First-principles data

## triclinic NaI·2H2O (space group #2)
r2SCAN+rVV10 results
volume: 14.8 Å³/atom
experimental value: volume = 15.19 Å³/atom (100 K, diffraction)

## NaAuF4 (space group I4/mcm)
DFT (r2SCAN) results
volume: 13.7 Å³/atom
experimental value: volume = 13.90 Å³/atom (diffraction)

## LaEr3S6 (space group P21/m)
DFT (r2SCAN) results
volume: 23.5 Å³/atom

## monoclinic Al10Ba3GeO20 (space group #12)
DFT (r2SCAN) results
volume: 12.3 Å³/atom

## CaSeO4 (space group I41/a)
DFT (r2SCAN) results
volume: 12.4 Å³/atom

## monoclinic As2BaGa2 (space group #14)
r2SCAN+rVV10 results
volume: 25.5 Å³/atom
experimental value: volume = 25.62 Å³/atom (200 K, diffraction)

## monoclinic InIrO4 (space group #14)
DFT (r2SCAN) results
volume: 11.8 Å³/atom

## BaCu2SiS4 (space group I222)
DFT (r2SCAN) results
volume: 22.4 Å³/atom

## cubic tungsten dioxide (space group #225)
r2SCAN+U results
volume: 10.1 Å³/atom
experimental value: WO2 (P21/c): volume = 11.09 Å³/atom (diffraction)

## tetragonal CuOPTh (space group #129)
DFT (r2SCAN) results
volume: 15.7 Å³/atom

## tetragonal BaO5Pr2Zn (space group #140)
DFT (r2SCAN) results
volume: 15.0 Å³/atom

## orthorhombic Cl4MnNa2 (space group #55)
r2SCAN+U results
volume: 22.6 Å³/atom
experimental value: volume = 22.66 Å³/atom (diffraction)

## orthorhombic AsNbNi (space group #62)
DFT (r2SCAN) results
volume: 14.1 Å³/atom

## orthorhombic N3ScZr2 (space group #71)
DFT (r2SCAN) results
volume: 11.8 Å³/atom

## monoclinic Se4Sn3 (space group #12)
r2SCAN+rVV10 results
volume: 27.5 Å³/atom

## monoclinic Cd2MgTe3 (space group #9)
r2SCAN+rVV10 results
volume: 34.2 Å³/atom